Relaxed structures from a DFT study of Co on Si's site in GeSi (F-43m); ordered model, neutral

They can include metastable forms, forms that only their symmetry keeps from distorting, and reference structures, such as a clean host or a free molecule. Many lattices were held, and may come from another functional.

A supercell with the defect (1 Co, 32 Ge and 31 Si atoms, net moment 1 μB), relaxed in r2SCAN:
64
Lattice="0 11.1066 0 -11.1066 0 0 0 0 11.1066" pbc="T T T"
Ge -11.063 0.044 0.043
Ge -5.556 0.002 0.001
Ge -8.373 2.734 0.043
Ge -2.773 2.776 0.001
Ge -11.105 5.551 0.001
Ge -8.331 8.334 0.001
Co -9.718 1.389 1.388
Si -4.165 1.389 1.388
Si -6.954 4.153 1.387
Si -1.375 4.153 1.39
Si -9.718 6.942 1.388
Si -4.165 6.942 1.388
Si -6.954 9.732 1.39
Si -1.375 9.732 1.387
Ge -8.373 0.044 2.734
Ge -11.063 2.734 2.734
Ge -2.773 0.002 2.775
Ge -5.556 2.776 2.775
Ge -8.331 5.551 2.775
Ge -2.774 5.552 2.778
Ge -11.105 8.334 2.775
Ge -5.556 8.333 2.778
Si -6.954 1.388 4.153
Si -1.376 1.391 4.153
Si -9.72 4.153 4.153
Si -4.164 4.164 4.163
Si -6.943 6.943 4.163
Si -1.386 6.942 4.163
Si -9.716 9.732 4.153
Si -4.165 9.721 4.163
Ge -11.105 0.002 5.55
Ge -8.331 2.776 5.55
Ge -5.556 -0.001 5.551
Ge -2.774 2.779 5.551
Ge -5.554 5.553 5.553
Ge -0.001 5.552 5.551
Ge -8.328 8.333 5.551
Ge -2.776 8.331 5.553
Si -9.718 1.389 6.942
Si -4.165 1.389 6.942
Si -6.944 4.164 6.942
Si -1.386 4.164 6.941
Si -9.718 6.943 6.942
Si -4.165 6.942 6.942
Si -6.943 9.721 6.941
Si -1.386 9.721 6.942
Ge -8.331 0.002 8.333
Ge -2.774 -0.001 8.332
Ge -11.105 2.776 8.333
Ge -5.556 2.779 8.332
Ge -8.328 5.552 8.333
Ge -2.776 5.553 8.331
Ge -5.554 8.331 8.331
Ge -0.001 8.333 8.332
Si -6.954 1.391 9.731
Si -1.376 1.388 9.731
Si -9.716 4.153 9.731
Si -4.165 4.164 9.72
Si -6.944 6.942 9.72
Si -1.386 6.943 9.721
Si -9.72 9.732 9.731
Si -4.164 9.721 9.72
Ge -5.556 5.552 11.105
Ge -2.774 8.333 11.105

A supercell with the defect (1 Co, 108 Ge and 107 Si atoms, net moment 1 μB), relaxed in r2SCAN:
216
Lattice="0 16.6599 0 -16.6599 0 0 0 0 16.6599" pbc="T T T"
Ge -5.553 0.002 0.001
Ge -13.925 2.734 0.042
Ge -8.332 2.778 -0.002
Ge -2.775 2.775 0.001
Ge -5.553 5.552 -0.001
Ge -13.882 8.328 -0.002
Ge -8.327 8.333 -0.001
Ge -2.772 8.327 -0.001
Ge -16.658 11.106 0.001
Ge -11.108 11.107 -0.001
Ge -5.553 11.107 0.001
Ge -13.884 13.885 0.001
Ge -8.333 13.888 -0.001
Ge -2.782 13.878 0.004
Ge -16.629 0.03 0.093
Co -15.26 1.401 1.376
Si -9.724 1.39 1.387
Si -4.162 1.385 1.392
Si -1.357 4.135 1.382
Si -12.497 4.163 1.353
Si -6.943 4.163 1.388
Si -15.27 6.936 1.387
Si -9.714 6.946 1.384
Si -4.156 6.932 1.384
Si -12.496 9.717 1.388
Si -6.941 9.719 1.384
Si -1.388 9.717 1.389
Si -15.275 12.497 1.392
Si -9.728 12.504 1.384
Si -4.168 12.492 1.392
Si -12.525 15.303 1.382
Si -6.943 15.272 1.389
Si -1.393 15.267 1.396
Ge -13.977 0.031 2.746
Ge -16.63 2.683 2.746
Ge -8.332 0.004 2.773
Ge -11.12 2.784 2.761
Ge -5.553 2.775 2.775
Ge -13.876 5.54 2.761
Ge -2.76 5.537 2.776
Ge -8.333 5.553 2.773
Ge -16.656 8.328 2.773
Ge -11.107 8.327 2.773
Ge -5.55 8.325 2.777
Ge -13.884 11.106 2.775
Ge -8.335 11.11 2.777
Ge -2.778 11.104 2.777
Ge -11.123 13.9 2.776
Ge -5.556 13.882 2.777
Ge -0.008 13.877 2.784
Ge -2.782 16.652 2.784
Si -12.525 1.395 4.134
Si -15.265 4.135 4.134
Si -6.943 1.387 4.165
Si -1.393 1.381 4.169
Si -9.725 4.162 4.159
Si -4.161 4.159 4.163
Si -12.498 6.935 4.159
Si -6.943 6.938 4.162
Si -1.384 6.937 4.16
Si -15.273 9.717 4.165
Si -9.721 9.717 4.162
Si -4.165 9.715 4.164
Si -12.5 12.499 4.163
Si -6.945 12.495 4.164
Si -1.392 12.489 4.169
Si -15.279 15.267 4.169
Si -9.723 15.276 4.16
Si -4.171 15.267 4.169
Ge -11.123 0.001 5.537
Ge -8.333 2.777 5.548
Ge 0.001 5.537 5.537
Ge -11.108 5.552 5.549
Ge -13.883 8.327 5.548
Ge -5.556 -0.001 5.554
Ge -13.884 2.775 5.552
Ge -2.782 2.773 5.558
Ge -5.552 5.552 5.551
Ge -8.33 8.33 5.551
Ge -2.775 8.326 5.552
Ge -11.108 11.108 5.551
Ge -5.554 11.106 5.553
Ge 0 11.104 5.554
Ge -13.887 13.878 5.558
Ge -8.334 13.884 5.552
Ge -2.778 13.882 5.555
Ge -0.008 16.652 5.559
Si -15.275 1.385 6.939
Si -9.728 1.393 6.933
Si -4.168 1.385 6.945
Si -12.495 4.165 6.94
Si -6.941 4.163 6.939
Si -1.386 4.159 6.938
Si -15.267 6.932 6.933
Si -9.719 6.941 6.939
Si -4.164 6.939 6.94
Si -12.496 9.718 6.939
Si -6.942 9.717 6.941
Si -1.388 9.715 6.942
Si -15.275 12.492 6.945
Si -9.721 12.496 6.94
Si -4.166 12.494 6.943
Si -12.5 15.274 6.938
Si -6.945 15.272 6.942
Si -1.392 15.267 6.948
Ge -13.884 0.002 8.33
Ge -8.334 0 8.327
Ge -2.778 -0.001 8.333
Ge -16.658 2.775 8.33
Ge -11.108 2.777 8.329
Ge -5.553 2.776 8.329
Ge -13.883 5.552 8.329
Ge -8.329 5.553 8.327
Ge -2.774 5.552 8.328
Ge -11.107 8.331 8.327
Ge -5.552 8.33 8.329
Ge 0 8.325 8.327
Ge -13.884 11.107 8.329
Ge -8.33 11.107 8.329
Ge -2.776 11.106 8.331
Ge -11.108 13.886 8.328
Ge -5.554 13.884 8.331
Ge 0 13.882 8.333
Si -12.496 1.389 9.719
Si -6.941 1.392 9.718
Si -1.388 1.387 9.719
Si -15.271 4.163 9.719
Si -9.717 4.166 9.716
Si -4.163 4.163 9.718
Si -12.494 6.943 9.716
Si -6.941 6.941 9.718
Si -1.386 6.938 9.719
Si -15.267 9.719 9.718
Si -9.719 9.719 9.718
Si -4.164 9.717 9.719
Si -12.496 12.497 9.718
Si -6.942 12.496 9.719
Si -1.388 12.495 9.722
Si -15.273 15.272 9.719
Si -9.721 15.274 9.719
Si -4.165 15.272 9.722
Ge -16.656 0.004 11.108
Ge -11.107 0.003 11.109
Ge -5.55 0 11.111
Ge -13.882 2.778 11.109
Ge -8.327 2.777 11.103
Ge -2.772 2.777 11.109
Ge -16.657 5.553 11.109
Ge -11.105 5.555 11.103
Ge -5.55 5.553 11.106
Ge -13.882 8.333 11.103
Ge -8.329 8.331 11.106
Ge -2.775 8.33 11.107
Ge -11.107 11.109 11.106
Ge -5.552 11.107 11.107
Ge 0 11.11 11.111
Ge -13.883 13.888 11.109
Ge -8.33 13.885 11.107
Ge -2.775 13.884 11.11
Si -15.27 1.39 12.5
Si -9.714 1.392 12.491
Si -4.156 1.393 12.505
Si -12.491 4.169 12.493
Si -6.94 4.166 12.493
Si -1.382 4.162 12.501
Si -15.268 6.946 12.491
Si -9.717 6.942 12.494
Si -4.162 6.941 12.496
Si -12.494 9.72 12.493
Si -6.941 9.719 12.495
Si -1.386 9.717 12.498
Si -15.267 12.503 12.505
Si -9.719 12.498 12.496
Si -4.164 12.496 12.497
Si -12.498 15.278 12.501
Si -6.943 15.274 12.498
Si -1.384 15.276 12.499
Ge -13.876 0.015 13.897
Ge -8.333 0.003 13.884
Ge -2.76 0.001 13.899
Ge -16.645 2.784 13.897
Ge -11.098 2.78 13.875
Ge -5.553 2.777 13.884
Ge -13.879 5.562 13.875
Ge -8.326 5.555 13.881
Ge -2.772 5.552 13.885
Ge -16.657 8.327 13.884
Ge -11.105 8.334 13.881
Ge -5.55 8.331 13.883
Ge -13.883 11.107 13.884
Ge -8.329 11.109 13.883
Ge -2.774 11.108 13.884
Ge -11.108 13.887 13.885
Ge -5.552 13.886 13.884
Ge 0.001 13.9 13.899
Si -12.497 1.424 15.273
Si -6.943 1.389 15.273
Si -1.357 1.395 15.301
Si -15.236 4.163 15.273
Si -9.716 4.169 15.268
Si -4.164 4.165 15.272
Si -12.491 6.943 15.268
Si -6.94 6.943 15.271
Si -1.382 6.935 15.275
Si -15.271 9.717 15.273
Si -9.717 9.72 15.271
Si -4.163 9.718 15.273
Si -12.495 12.496 15.272
Si -6.941 12.497 15.273
Si -1.386 12.499 15.277
Si -15.265 15.303 15.301
Si -9.725 15.278 15.275
Si -4.161 15.274 15.277
Ge -11.12 0.015 16.653
Ge -16.645 5.54 16.653
Ge -11.098 5.562 16.656

A supercell with the defect (1 Co, 32 Ge and 31 Si atoms, net moment 1 μB), relaxed in HSE06 with r2SCAN's correction to the forces for the k-mesh:
64
Lattice="0 11.0927 0 -11.0927 0 0 0 0 11.0927" pbc="T T T"
Ge -8.334 2.758 0.015
Ge -2.77 2.773 0
Ge -8.319 8.323 0
Co -9.71 1.383 1.39
Si -4.161 1.387 1.386
Si -6.939 4.154 1.378
Si -1.383 4.157 1.387
Si -9.705 6.932 1.386
Si -4.161 6.932 1.389
Si -6.936 9.71 1.387
Si -1.387 9.706 1.388
Ge -2.772 0.003 2.77
Ge -5.549 2.776 2.768
Ge -0.001 2.775 2.775
Ge -8.317 5.544 2.768
Ge -2.774 5.548 2.774
Ge -11.09 8.321 2.77
Ge -5.544 8.319 2.774
Ge -8.317 11.091 2.775
Si -6.936 1.387 4.156
Si -1.387 1.385 4.16
Si -9.706 4.157 4.156
Si -4.161 4.156 4.158
Si -6.936 6.932 4.158
Si -1.385 6.932 4.159
Si -9.708 9.706 4.16
Si -4.161 9.707 4.159
Ge -11.09 0.003 5.545
Ge -8.319 2.773 5.543
Ge -2.776 2.777 5.549
Ge -5.545 5.547 5.544
Ge -0.001 5.548 5.547
Ge -8.316 8.317 5.549
Ge -2.771 8.321 5.544
Ge -5.544 11.091 5.547
Si -9.705 1.387 6.934
Si -4.161 1.384 6.934
Si -6.935 4.158 6.933
Si -1.385 4.156 6.934
Si -9.708 6.932 6.934
Si -4.16 6.932 6.934
Si -6.936 9.708 6.934
Si -1.385 9.707 6.934
Ge -8.317 0.006 8.322
Ge -11.087 2.776 8.322
Ge -5.544 2.777 8.317
Ge -8.316 5.549 8.317
Ge -2.771 5.547 8.318
Ge -5.545 8.322 8.318
Ge -0.001 8.319 8.318
Ge -2.774 11.091 8.318
Si -6.939 1.395 9.712
Si -1.383 1.387 9.709
Si -9.698 4.154 9.712
Si -4.159 4.158 9.708
Si -6.935 6.933 9.708
Si -1.385 6.932 9.709
Si -9.706 9.71 9.709
Si -4.161 9.708 9.709
Ge -5.549 0.006 11.09
Ge -11.087 5.544 11.09
Ge -5.544 5.549 11.089
Ge -2.776 8.317 11.089
Ge -0.002 11.091 11.09

A supercell with the defect (1 Co, 32 Ge and 31 Si atoms, net moment 1 μB), relaxed in PBEsol with r2SCAN's correction to the forces for the k-mesh:
64
Lattice="0 11.1205 0 -11.1205 0 0 0 0 11.1205" pbc="T T T"
Ge -2.775 2.778 0.002
Ge -5.568 5.553 0.001
Ge -0.005 5.558 0.006
Ge -8.343 8.345 0.002
Ge -2.772 8.349 -0.001
Ge -5.563 11.116 0.006
Ge -11.04 0.08 0.068
Ge -8.395 2.726 0.054
Co -9.717 1.403 1.376
Si -4.17 1.388 1.392
Si -6.968 4.152 1.404
Si -1.377 4.151 1.398
Si -9.733 6.95 1.392
Si -4.171 6.95 1.388
Si -6.969 9.744 1.398
Si -1.366 9.754 1.383
Ge -8.409 0.08 2.7
Ge -11.04 2.712 2.7
Ge -2.77 0.003 2.777
Ge -5.563 2.774 2.785
Ge -8.347 5.558 2.785
Ge -2.776 5.559 2.782
Ge -5.562 8.344 2.782
Ge -11.117 8.351 2.777
Si -1.366 1.397 4.147
Si -9.723 9.754 4.147
Si -6.969 1.382 4.157
Si -9.738 4.151 4.157
Si -4.171 4.168 4.17
Si -6.952 6.95 4.17
Si -1.387 6.953 4.167
Si -4.168 9.733 4.167
Ge -11.117 0.003 5.55
Ge -8.343 2.778 5.555
Ge -2.772 2.781 5.552
Ge -5.562 5.558 5.562
Ge -0.002 5.559 5.556
Ge -8.339 8.349 5.552
Ge -2.779 8.341 5.559
Ge -5.562 11.118 5.556
Si -1.387 9.733 6.948
Si -9.733 1.388 6.951
Si -4.171 1.392 6.951
Si -6.956 4.165 6.954
Si -1.39 4.168 6.951
Si -9.728 6.95 6.951
Si -4.171 6.949 6.951
Si -6.952 9.73 6.951
Ge -5.568 2.78 8.348
Ge -0.005 2.774 8.343
Ge -8.341 5.553 8.348
Ge -2.782 5.558 8.342
Ge -5.562 8.338 8.342
Ge -0.002 8.344 8.342
Ge -8.347 11.116 8.343
Ge -2.776 11.118 8.342
Si -6.968 1.376 9.748
Si -1.377 1.382 9.749
Si -9.744 4.152 9.748
Si -4.174 4.165 9.736
Si -6.956 6.947 9.736
Si -1.39 6.95 9.732
Si -9.738 9.744 9.749
Si -4.171 9.73 9.732
